First-principles data

Be2GeO4 in Pnnm, orthorhombic was studied in HSE06, where its calculated direct band gap equals 5.95 eV.
Cu3CoAl2O6 in C2/m was studied in HSE06, where its calculated direct band gap equals 2.99 eV.
Within HSE06, Sr2Al3O6 in I-43m, cubic is found to have a calculated direct band gap of 1.38 eV, a D_calc of 2.91 g/cm3 and a signed distance to the hull of all other phases (positive above) of 14 meV/atom.
When BiNbO4 (P-1) is measured, the band gap is 3.36 eV (powder, diffuse reflectance). Within HSE06, BiNbO4 in P2/c, monoclinic is found to have a calculated direct band gap of 3.32 eV.
Rb3Li4Mg4H5F10 in Amm2 was studied in HSE06, where its calculated direct band gap equals 6.43 eV and its calculated electronic band gap Eg with SOC included equals 6.40 eV.
Within HSE06, InMoTe2Br in Pca21 is found to have a calculated direct band gap of 1.55 eV and a calculated electronic band gap Eg with SOC included of 1.34 eV.
Within HSE06, BS in P-3m1 is found to have a calculated direct band gap of 4.30 eV.
PdB5P7O26 in P2 was studied in HSE06, where its calculated direct band gap equals 3.58 eV.
Within HSE06, LiCuF4 in P2_1/c, monoclinic is found to have a calculated direct band gap of 3.42 eV.
Ca3Mo2O7 in Cc, monoclinic was studied in r²SCAN+U, where its calculated direct band gap equals 1.50 eV and its calculated electronic band gap Eg with SOC included equals 1.46 eV.
Measurements on MgSiN2 (Pna21) find a smallest direct gap of 6.35 eV (film, optical transmittance). Within HSE06, MgSiN2 in Pmc2_1, orthorhombic is found to have a calculated direct band gap of 4.75 eV.
LaCuW2O8 in P-1 was studied in HSE06, where its calculated direct band gap equals 2.73 eV.
Within HSEsol, NaLiSn2Te3 in R3m, rhombohedral is found to have a calculated direct band gap of 1.24 eV, a calculated electronic band gap Eg with SOC included of 1.00 eV, a D_calc of 5.05 g/cm3 and a signed distance to the hull of all other phases (positive above) of 77 meV/atom.
Within r2SCAN, GaO in Amm2, orthorhombic is found to have a calculated direct band gap of 2.30 eV.
Experiment gives ZrI2 (α (β-MoTe2 type), P21/m) a band gap of 0.1 eV (approximate, electrical). Within HSE06+D3, ZrI2 in P6_3/mmc, hexagonal is found to have a calculated direct band gap of 1.42 eV, a calculated electronic band gap Eg with SOC included of 0.68 eV, a D_calc of 6.74 g/cm3 and a signed distance to the hull of all other phases (positive above) of -84 meV/atom.
As measured, MgSnN2 (alloy, Fm-3m) has a band gap of 2.3 eV. MgSnN2 in P-4m2, tetragonal was studied in HSE06, where its calculated direct band gap equals 2.02 eV.